Simulation summary

HSE06+D3(BJ) run on Hf2Sn3S10 (C2/m) finished: calculated smallest direct gap = 1.787 eV
DFT-HSE06 run on ordered BeHg3S2.5Se1.5 (P3m1) finished: calculated smallest direct gap = 0.367 eV
DFT-PBEsol run on Ag4Y3SbO4S4 (I4mm) finished: calculated smallest direct gap = 1.607 eV
optB86b-vdW run on Ag2ZnSiSe2Te2 (C2) finished: calculated smallest direct gap = 0.266 eV
DFT-HSE06 run on Ba2GaSbO6 (Fm-3m) finished: calculated smallest direct gap = 2.171 eV
DFT-HSE06 run on ordered RbKMgSn0.5Si0.5 (Amm2) finished: calculated smallest direct gap = 0.758 eV
DFT-PBEsol run on Ba2SnTiO6 (P4/mmm), relaxed from P4/mmm finished: calculated smallest direct gap = 2.934 eV
HSE06+D3(BJ) run on ZnAs2F12 (P-1), at 1.5 gigapascals finished: calculated smallest direct gap = 7.024 eV
DFT-HSE06 run on RbKCuP (P2_1/m) finished: calculated smallest direct gap = 1.952 eV
DFT-HSE06 run on Cd7PbS7Se (R3m) finished: calculated smallest direct gap = 1.944 eV
DFT-r2SCAN run on γ-Si3N4 (Fd-3m), +3% biaxial strain in the (111) plane, other dimensions held finished: calculated smallest direct gap = 3.323 eV; vs expt.: unstrained Si3N4 (c (cubic), Fd-3m): band gap 4.8 eV
SOGGA run on Sn3Sc2Se6 (P-31m) finished: calculated smallest direct gap = 0.650 eV
DFT-HSE06 run on γ-tellurium dioxide finished: calculated smallest direct gap = 4.583 eV, harmonic mean of the directional hole effective masses = 3.126 m_0; vs expt.: TeO2 (alpha-TeO2 (paratellurite), P41212): smallest direct gap 3.79 eV (powder, diffuse reflectance spectroscopy)
r2SCAN0 run on BaCaAg2As2 (P-3m1), +1.5% uniaxial strain along [11-20], other dimensions held finished: calculated smallest direct gap = 1.327 eV
DFT-HSE06 run on BaAgAsO4 (P-42c), keeping the BaAgPO4 lattice finished: calculated smallest direct gap = 3.691 eV, median of the optical transition energies = 11.30 eV
DFT-HSE06 run on CsBrF6 (R-3m), -1.5% uniaxial strain along [0001] finished: calculated smallest direct gap = 5.358 eV, strain energy Es = 0.999 meV atom⁻¹, uniaxial normal stress (compression negative) = -0.177 GPa
HSE03 run on stannite-type copper zinc germanium sulfide finished: calculated smallest direct gap = 1.547 eV; vs expt.: band gap 2.25 eV (stannite, 300 K, direct)
HSE03 run on TaMnCoAl (F-43m), +0.8% biaxial strain in the (110) plane finished: calculated smallest direct gap = 1.208 eV
HSE06+D3(BJ) run on WSeTe (P-3m1) finished: calculated smallest direct gap = 0.909 eV
DFT-PBEsol run on ZnIn4P4Se (R3m), +2.4% equibiaxial strain in (0001), other strain components zero finished: calculated smallest direct gap = 0.347 eV
GW (G₀W₀@HSE06) run on Ga4AlBAs6 (P3m1) finished: calculated smallest direct gap = 0.924 eV
ωB97X run on C4H12Cl2PtS2 (P2_1/c), at 1.5 gigapascals finished: calculated smallest direct gap = 9.296 eV
DD-RSH-CAM run on C6H12 (P2_1/c), at 2 gigapascals finished: calculated smallest direct gap = 10.83 eV
DFT-HSE06 run on Ga2Al3AsSb4 (Cm), -1% uniaxial strain along [010] finished: calculated smallest direct gap = 1.124 eV, strain energy Es = 0.771 meV atom⁻¹, uniaxial normal stress (compression negative) = -0.931 GPa
DFT-HSE06 run on delta-vanadyl phosphate, -1% uniaxial deformation along [001] finished: calculated smallest direct gap = 3.427 eV, harmonic mean of the directional hole effective masses = 4.041 m_0
evGW0@r2SCAN run on MgCdZnSe3 (P6_3mc), at 1.5 gigapascals finished: calculated smallest direct gap = 2.528 eV, median of the optical transition energies = 7.045 eV
SOGGA run on rubidium fluoride (R3m) finished: calculated smallest direct gap = 5.362 eV; vs expt.: RbF (rock salt, Fm-3m): band gap 10.3 eV (mostly low-temperature values)
r2SCAN0 run on Na4UO5 (I4/m) finished: calculated smallest direct gap = 5.121 eV
HSE12 run on AlB3As4 (R3m) finished: calculated smallest direct gap = 1.973 eV
HSE06+D3 run on carbon disulfide (Cmce), at 2 gigapascals finished: calculated smallest direct gap = 3.595 eV, median of the optical transition energies = 5.185 eV
revPBE0 run on ordered Al0.8In0.2P0.4Sb0.6 (Imm2), +1.5% uniaxial deformation along [001] finished: calculated smallest direct gap = 2.164 eV
AM05 run on V2WO8 (Cmm2), +1% biaxial strain in the (001) plane, other dimensions held finished: calculated smallest direct gap = 1.330 eV